Q: What does PET-OMAD-S (machine-learned potential) give for In2ScYN4 (No. 123)?
A: The Voigt–Reuss–Hill shear modulus is 108.9 GPa, the VRH Young's modulus is 268.6 GPa, the elastic stiffness c11 is 333.1 GPa, the elastic stiffness c12 is 72.64 GPa, the elastic stiffness c13 is 100.9 GPa and the elastic stiffness c33 is 297.5 GPa.

Task: estimate the HSE06@PBE result for SnGeSe2 (No. 31).
Answer: computed band gap 0.8 eV

Q: What does PBEsol give for HgZnS2 (Cm) (-1.5% biaxial strain in the (010) plane)?
A: The computed band gap is 0.6 eV.

Task: estimate the r2SCAN result for silicon-II (uniaxial strain ε = -1.2% along [110]).
Answer: volume per atom 15 Å³ per atom
In the lab, unstrained Si (Fd-3m) shows a volume of 20.02 Å³/atom (298 K, diffraction).

Q: What does LDA give for Ga2SiTe (No. 156) (remark: without LO-TO splitting)?
A: The top zone-centre optical mode is 384 cm^-1.

Q: What does WC give for Zn2MnBa (No. 123) (treated as non-magnetic)?
A: The computed band gap is 0.0 eV.

Task: estimate the HSE06@PBE result for ZnSe (zinc selenide) (No. 216) (at the lattice parameters of ZnS).
Answer: computed E_g^dir 3.138 eV
Experiment gives unstrained ZnSe (wurtzite, P63mc) a band gap of 2.8 eV (0 K, direct).

Task: estimate the PBEsol result for HfTiO4 (hafnium titanate) (No. 119) (uniaxial strain ε = +1% along [001]).
Answer: a 3.866 angstrom, lattice parameter c 10.13 angstrom, mass density 6.371 g/cm³, mean nearest-neighbor separation 1.980 angstrom, shortest bond length from Ti to its first coordination sphere 1.972 angstrom and maximum distance from Ti to its first-shell neighbors 1.977 angstrom
As measured, unstrained HfTiO4 (Pbcn) has a density of 7.21 g/cm³.

Task: estimate the LDA result for TiGeSi2N4O2 (No. 1) (uniaxial strain ε = +1% along [010]).
Answer: harmonic mean of the directional hole effective masses 2.525 m_e

Q: What does r2SCAN give for Cu2CaO2 (No. 141) (uniaxial strain ε = -1.6% along [110])?
A: The a is 5.214 angstrom, the lattice parameter c is 9.581 angstrom, the mass density is 5.080 g/cm³, the mean nearest-neighbor separation is 1.935 angstrom, the shortest bond length from Ca to its first coordination sphere is 2.283 angstrom and the maximum distance from Ca to its first-shell neighbors is 2.283 angstrom.

Task: estimate the BLYP result for AlRuLa2O6 (No. 87).
Answer: electronic density of states near the Fermi level (within about 0.2 eV) 0.442 states/eV per atom, spin polarization near the Fermi level -85.84 % and maximum spin magnetic moment on a single atom 0.650 μ_B

Task: estimate the PBEsol result for Fe4O5 (No. 63) (remark: not the ground state).
Answer: magnetization M 1.9 μB per atom